| formula | symmetry | theory | volume per atom [Å³/atom] | expt. |
|---|---|---|---|---|
| C₄H₁₂AgCsN₂O₈S₄ | No. 15 | r2SCAN+rVV10 | 11.5 | volume 11.93 Å³/atom (diffraction) |
| CsNdNb2O7 | P4/mmm | r²SCAN | 15.6 | CsNdNb2O7 (Pmc21): volume 15.13 Å³/atom (diffraction) |
| InZn₆Ca₁₂ | No. 204 | r²SCAN | 30.2 | - |
| CuDyCaSe₃ | No. 63 | r²SCAN | 23.2 | - |